{"compound": "GeZrO3", "space_group": "Amm2, No. 38", "method": "GGA-PBE", "formation energy [eV/atom]": -2.4}
{"compound": "PtZrSnSe6", "system": "sheet", "method": "HSEsol", "calculated smallest direct gap [eV]": 1.784}
{"compound": "Ru4Pb3Si", "space_group": "R3", "method": "r²SCAN", "density [g/cm³]": 12.36, "mean distance to the nearest neighbour [Å]": 2.512, "lattice constant a [Å]": 7.523, "lattice constant c [Å]": 8.668, "mean distance from the Pb site to its 13 nearest neighbours [Å]": 3.025}
{"compound": "La8Ni3MnO17", "space_group": "C2", "method": "PBE+U", "lattice constant a [Å]": 11.31, "lattice constant b [Å]": 11.15, "lattice constant c [Å]": 6.852, "β of the conventional cell [°]": 114.2}
{"compound": "GeSi3", "space_group": "R3m", "system": "+2% biaxial strain in the (0001) plane", "method": "DFT-LDA", "volume [Å³/atom]": 21}
{"compound": "1T-SnSe2", "space_group": "P-3m1", "method": "PET-OMat-S+D3(BJ) (machine-learned potential)", "volume [Å³/atom]": 26, "observed": "volume = 25.73 Å³/atom (diffraction)"}
{"compound": "GeSi2O6", "space_group": "C222, No. 21", "system": "+0.8% uniaxial strain along [100]", "method": "rigid-ion Morse (force field)", "energy relative to the unstrained cell [meV/atom]": 0.352, "uniaxial stress, positive in tension [GPa]": 0.953}
{"compound": "AgCrS2", "space_group": "R3m", "system": "+1.5% uniaxial strain along [1-100], other dimensions held", "method": "SevenNet-0 (machine-learned potential)", "energy relative to the unstrained cell [meV/atom]": 1.154, "uniaxial stress, positive in tension [GPa]": 1.321}
{"compound": "MgAgAs-type LuAuSn", "system": "-1.6% uniaxial strain along [001]", "method": "PW91", "calculated band gap [eV]": 0.0}
{"compound": "Be3CaO4", "space_group": "I-42m, No. 121", "method": "r2SCAN+rVV10", "remark": "without LO-TO splitting", "highest zone-center phonon frequency [cm-1]": 751}
{"compound": "WCrB8", "space_group": "C2/m, No. 12", "system": "+3.6% biaxial strain in the (001) plane", "method": "GGA-PBE", "lattice constant a [Å]": 7.744, "lattice constant b [Å]": 3.031, "lattice constant c [Å]": 7.340, "density [g/cm³]": 6.282, "mean distance to the nearest neighbour [Å]": 1.862, "shortest distance from B to its first shell of neighbours [Å]": 1.775}
{"compound": "MnFePt3Ni3", "space_group": "P-4m2", "method": "SevenNet-l3i5 (machine-learned potential)", "bulk modulus [GPa]": 241}
{"compound": "K2TaNbO6", "space_group": "P4/mmm, No. 123", "method": "SevenNet-l3i5 (machine-learned potential)", "volume [Å³/atom]": 13}
{"compound": "La3ScO6", "space_group": "Pm, No. 6", "method": "GGA-PBEsol", "remark": "doubtful: it relaxed to a cell whose proportions differ from the given one's by over 8%", "volume [Å³/atom]": 15}
{"compound": "CdZnSe2", "space_group": "P63mc", "method": "MACE-MPA-0+D3(BJ) (machine-learned potential)", "volume [Å³/atom]": 26}
{"compound": "half-Heusler ScPtSb", "method": "GGA-PBEsol", "density [g/cm³]": 9.577, "mean distance to the nearest neighbour [Å]": 2.731, "lattice constant a [Å]": 6.307, "mean distance from the Sc site to its 4 nearest neighbours [Å]": 2.731, "observed": "a = 6.312 Å (powder)"}